Simulation summary

When ZnGa2TeSe3 (P1) is calculated with DFT-r2SCAN, the r2SCAN gap without the coupling is 1.76 eV. When Sr3BN3 (P4/mmm) is calculated with DFT-r2SCAN, the r2SCAN gap without the coupling is 0.88 eV. We ran DFT-r2SCAN on FrAs4O6Br (P6/mmm) and found that its r2SCAN gap without the coupling is 3.56 eV. We ran DFT-r2SCAN on orthorhombic Na2HgGeO4 (Pmn2_1, #31) and found that its r2SCAN gap without the coupling is 1.78 eV. We ran DFT-r2SCAN on cubic RbNa3Ca4Cl12 (Im-3, #204) and found that its r2SCAN gap without the coupling is 6.15 eV. We ran DFT-r2SCAN on triclinic K3InO3 (P-1, #2) and found that its r2SCAN gap without the coupling is 2.43 eV. When LaBS3 (C2/m) is calculated with DFT-r2SCAN, the r2SCAN gap without the coupling is 2.28 eV. When LaBS3 (Pna21) is measured, the band gap is 3.18 eV. We ran DFT-r2SCAN on tetragonal BeCdGe2P4 (I-4, #82) and found that its r2SCAN gap without the coupling is 1.25 eV. We ran DFT-r2SCAN on triclinic C20H16N2O (P-1, #2) and found that its r2SCAN gap without the coupling is 3.11 eV. We ran DFT-r2SCAN on open-framework silicon (Si24) and found that its r2SCAN gap without the coupling is 0.70 eV. As measured, it has a band gap of 1.29 eV (powder, optical absorption edge). We ran DFT-r2SCAN on cubic Fr2SiF6 (Fm-3m, #225) and found that its r2SCAN gap without the coupling is 7.50 eV. When orthorhombic Cs2RbHgF5 (Immm, #71) is calculated with DFT-r2SCAN, the r2SCAN gap without the coupling is 3.04 eV. When monoclinic C12H9F6N4P (P2_1, #4) is calculated with DFT-r2SCAN, the r2SCAN gap without the coupling is 4.02 eV. We ran DFT-r2SCAN on monoclinic zinc molybdate (P2/c, #13) and found that its r2SCAN gap without the coupling is 2.53 eV. When it is measured, the band gap is 3.22 eV (wolframite). We ran DFT-r2SCAN on orthorhombic BaLaCuTe2S (Cmcm, #63) and found that its r2SCAN gap without the coupling is 0.98 eV. When cubic Fr2AgAsI6 (Fm-3m, #225) is calculated with DFT-r2SCAN, the r2SCAN gap without the coupling is 0.46 eV. We ran DFT-r2SCAN on cubic copper(I) oxide (Fd-3m, #227) and found that its r2SCAN gap without the coupling is 1.28 eV. In experiments on Cu2O (phase not stated), the band gap is 2.17 eV (single crystal, 4 to 77 K, series limit from empirical fit to n = 2 to 7 lines, at a temperature between 4 and 77 K, exciton absorption series limit). When tetragonal Na5YW4O16 (I4_1/a, #88) is calculated with DFT-r2SCAN, the r2SCAN gap without the coupling is 5.08 eV. We ran DFT-r2SCAN on triclinic C16H16N4O3 (P-1, #2) and found that its r2SCAN gap without the coupling is 2.05 eV. We ran DFT-r2SCAN on RbCoZnH6 (P312) and found that its r2SCAN gap without the coupling is 2.13 eV. We ran DFT-r2SCAN on orthorhombic AgAlSeS (I2_12_12_1, #24) and found that its r2SCAN gap without the coupling is 2.09 eV. When monoclinic TlPa(BO3)2 (C2/c, #15) is calculated with DFT-r2SCAN, the r2SCAN gap without the coupling is 3.36 eV. When tetragonal Ba8P4OF2 (I4/mmm, #139) is calculated with DFT-r2SCAN, the r2SCAN gap without the coupling is 0.79 eV. When tetragonal Rb2NaOBr (P4/mmm, #123) is calculated with DFT-r2SCAN, the r2SCAN gap without the coupling is 1.42 eV.